Computed values

When cubic Br6Cs2Os (Fm-3m, #225) is calculated with r2SCAN, the volume per atom is 35 Å3/atom.
When hexagonal BaNbO3 (P6_3/mmc, #194) is calculated with SevenNet-l3i5 (machine-learned potential), the C44 is 38.57 GPa.
When monoclinic antimony selenide (C2/m, #12) is calculated with r2SCAN+D3(BJ), the volume per atom is 28 Å3/atom. As measured, Sb2Se3 (Pnma) has a volume of 27.09 Å³/atom (diffraction).
When Ga3Sb2As (P3m1) (-0.75% biaxial strain in the (0001) plane) is calculated with PBEsol, the cell parameter a is 4.196 Å, the unit-cell edge length c is 10.39 Å, the crystal density is 5.528 g/cm³, the mean nearest-neighbour (NN) spacing is 2.545 Å, the shortest As–neighbor distance in the first coordination shell is 2.465 Å and the d_max from As to its first coordination shell is 2.536 Å.
We ran BLYP on GaAl2 (P-3m1) (+1.2% biaxial strain in the (0001) plane) and found that its volume per atom is 19 Å3/atom.
When monoclinic C2N4Si (Cc, #9) is calculated with HSE06@PBE (remark: doubtful: the k-points may have missed a band edge, or a crossing of bands), the theoretical bandgap energy is 2.9 eV.
We ran PBEsol on rhombohedral C2N3Nb3Zr2 (R3m, #160) and found that its formation energy per atom is -1.3 eV/atom.
We ran SCAN on TaSiGe2 (P-4m2) and found that its D(E) averaged from about 0.2 eV below to about 0.2 eV above EF is 0.725 states/eV per atom.
When hexagonal CMnMoN (P-6m2, #187) (+2.25% shear strain between [0001] and [1-100]) is calculated with PBEsol, the D(E) averaged from about 0.2 eV below to about 0.2 eV above EF is 0.735 states/eV per atom, the degree of spin polarisation around EF is 34.04 %, the maximum local spin moment is 1.749 Bohr magnetons, the elastic strain energy is 2.773 meV atom⁻¹ and the τ is 4.321 GPa.
We ran PBE+D3(BJ) on hexagonal S4SnW (P-6m2, #187) (+2.4% biaxial strain in the (0001) plane) and found that its cell parameter a is 3.442 Å, its unit-cell edge length c is 11.87 Å, its crystal density is 5.873 g/cm³, its mean nearest-neighbour (NN) spacing is 2.525 Å, its shortest S–neighbor distance in the first coordination shell is 2.480 Å and its d_max from S to its first coordination shell is 2.571 Å.
We ran PBEsol on MgZn7Te8 (Pm) and found that its ⟨d⟩ from the Te site to its 4 NNs is 2.651 Å.
We ran AM05 on Cu2InAlO4 (C2/m) (+1% biaxial strain in the (001) plane, other dimensions held) and found that its theoretical bandgap energy is 0.9 eV.
We ran GFN1-xTB (tight binding) on GeSi5 (Cm) (+2.4% biaxial strain in the (001) plane) and found that its volume per atom is 25 Å3/atom.
When AgIn (P-6m2) (+3% biaxial strain in the (0001) plane) is calculated with PET-OMat-S (machine-learned potential), the lowest ω_opt(Γ) (< 0 if imaginary) is 70.37 1/cm.
When orthorhombic Ge2HfO8Si (Cmm2, #35) is calculated with HSE03, the theoretical bandgap energy is 3.9 eV.
We ran PBEsol on B1 zirconium nitride (+1.5% uniaxial strain along [001], other dimensions held) and found that its mean nearest-neighbour (NN) spacing is 2.277 Å, its shortest N–neighbor distance in the first coordination shell is 2.277 Å and its d_max from N to its first coordination shell is 2.312 Å.
When orthorhombic ordered Hf0.5Ti0.5Si (Pmn2_1, #31) is calculated with WC, the theoretical bandgap energy is 0.0 eV.
We ran GLLB-SC on hexagonal C2SiZr (P6_3mc, #186) and found that its me* is 0.57 m₀.
When trigonal NbReS3Se (P3m1, #156) is calculated with PBE+D3(BJ), the crystal density is 6.804 g/cm³, the mean nearest-neighbour (NN) spacing is 2.446 Å, the cell parameter a is 3.292 Å, the unit-cell edge length c is 11.81 Å and the ⟨d⟩ from the Nb site to its 6 NNs is 2.515 Å.
When orthorhombic Cd2MgSSe2 (Imm2, #44) (-3.6% biaxial strain in the (001) plane) is calculated with PBE, the elastic strain energy is 11.14 meV atom⁻¹ and the average in-plane normal stress (+ tensile, − compressive) is -1.810 GPa.
We ran MACE-MPA-0 (machine-learned potential) on TiZn (P-6m2) and found that its volume per atom is 16 Å3/atom.
When trigonal Ge3Ni4Pt3Si (P3m1, #156) (+1.6% biaxial strain in the (0001) plane) is calculated with r2SCAN, the cell parameter a is 3.961 Å, the crystal density is 11.27 g/cm³, the mean nearest-neighbour (NN) spacing is 2.426 Å, the shortest Ni–neighbor distance in the first coordination shell is 2.305 Å and the d_max from Ni to its first coordination shell is 2.830 Å.
We ran r2SCANh on Ca2TiSiO6 (Fm-3m) (+4.5% biaxial strain in the (001) plane) and found that its theoretical bandgap energy is 3.4 eV.
When monoclinic ordered Hf0.5Zr0.5Cl4 (P2, #3) (+1% biaxial strain in the (100) plane) is calculated with MACE-MPA-0+D3(BJ) (machine-learned potential), the elastic strain energy is 0.417 meV atom⁻¹ and the average in-plane normal stress (+ tensile, − compressive) is 0.230 GPa.